{"formula": "Sr2CuO2I", "sg": "R-3m, No. 166", "case": "-2.4% biaxial strain parallel to (0001)", "xc": "LDA", "volume [Å³ per atom]": 22}
{"formula": "Ga4SbSe3", "sg": "I4/mmm", "xc": "mBEEF", "remark": "doubtful: it includes the strain energy of another functional's geometry", "formation energy [eV per atom]": -0.2}
{"formula": "LaFe2Ge", "sg": "P63/mmc", "xc": "LDA", "volume [Å³ per atom]": 18}
{"formula": "InMnGaCl6", "sg": "P312", "case": "spins ferromagnetic", "xc": "r2SCANh", "largest spin moment on one atom [μB]": 4.535}
{"formula": "InAl5As3P3", "sg": "P3m1", "case": "at 3 GPa", "xc": "HSE06", "change in volume [%]": -3.464}
{"formula": "ordered Ba0.5Sr0.5IrRh2In4", "sg": "P2/m, No. 10", "xc": "PBEsol", "density of states within about 0.4 eV of the Fermi level [states/eV per atom]": 0.526}
{"formula": "C4H5BrClN3", "sg": "P-1", "case": "at 0.5 GPa", "xc": "rVV10", "remark": "doubtful", "hole mass (harmonic mean over directions) [m_e]": 1.524}
{"formula": "HfSnS2Se2", "sg": "C2/m, No. 12", "xc": "rVV10", "lowest optical phonon at the zone centre (negative if imaginary) [cm⁻¹]": 30.23}
{"formula": "Zr6FeGaSn intermetallic", "sg": "P-6, No. 174", "xc": "PBEsol", "volume [Å³ per atom]": 20}
{"formula": "CmSi2", "sg": "I4_1/amd, No. 141", "xc": "WC", "magnetic moment [μB per atom]": 2.1}
{"formula": "niobium telluride NbTe2", "sg": "P-6m2, No. 187", "case": "-2% [1-100] uniaxial strain", "xc": "r2SCAN+D3(BJ)", "lattice constant a [Å]": 3.638, "lattice constant c [Å]": 27.27, "density [g/cm³]": 7.307, "mean distance to the nearest neighbour [Å]": 2.779, "shortest distance from Te to its first shell of neighbours [Å]": 2.773, "longest distance from Te to its first shell of neighbours [Å]": 2.803, "measured": "unstrained NbTe2 (hexagonal): density 7.6 g/cm³ (298 K)"}
{"formula": "copper manganese oxide CuMnO2", "sg": "P-1, No. 2", "case": "-1% [100] uniaxial strain", "xc": "mBJ", "largest spin moment on one atom [μB]": 3.553, "measured": "unstrained CuMnO2 (triclinic, magnetically ordered, P-1): ordered moment 3.05 μB (powder, for Mn, earlier neutron diffraction)"}
{"formula": "ordered GaTe0.25Se0.75", "sg": "Cm, No. 8", "case": "+2.4% [010] uniaxial strain", "xc": "r2SCAN+D3(BJ)", "volume [Å³ per atom]": 26}
{"formula": "C4H20B4Cl2N2O6", "sg": "P-1, No. 2", "case": "at p = 2 GPa", "xc": "revM06", "calculated band gap [eV]": 7.3}
{"formula": "InSeBr", "sg": "P3m1", "xc": "HSE06+D3", "volume [Å³ per atom]": 29}
{"formula": "ScFe2Ga4", "sg": "I4/mmm", "case": "at 8 GPa", "xc": "MS0", "magnetic moment [μB per atom]": 0.5}
{"formula": "C13H9NSe", "sg": "P2_12_12_1, No. 19", "case": "at p = 2 GPa", "xc": "r2SCAN+D3(BJ)", "calculated band gap [eV]": 2.4}
{"formula": "barium zinc fluoride Ba2ZnF6", "sg": "I4/mmm, No. 139", "case": "-2% biaxial strain parallel to (110)", "xc": "DD-RSH-CAM", "calculated smallest direct gap [eV]": 11.31}
{"formula": "L12 VPt3", "xc": "HSE06", "formation energy [eV per atom]": -0.7, "measured": "VPt3 (I4/mmm): formation enthalpy -110 kJ/mol (direct synthesis calorimetry at 1473 K)"}
{"formula": "potassium iridium selenide KIrSe2", "sg": "P-3m1, No. 164", "xc": "mBJ", "electron effective mass [electron masses]": 0.48}
{"formula": "ordered Mg0.25Zn0.75Se", "sg": "P-43m, No. 215", "xc": "GW (G0W0@r2SCAN)", "calculated smallest direct gap [eV]": 3.040}
{"formula": "ordered In0.75Al0.25As0.5Sb0.5", "sg": "P3m1, No. 156", "xc": "PBEsol", "volume [Å³ per atom]": 30}
{"formula": "Co2Pt2Ni3", "sg": "Cm", "xc": "PBEsol", "formation energy [eV per atom]": -0.1}
{"formula": "B20 RuGe", "sg": "P2_13, No. 198", "xc": "HSEsol", "calculated smallest direct gap [eV]": 0.702, "measured": "band gap 0.15 eV (B20 cubic, ceramic, electrical resistivity)"}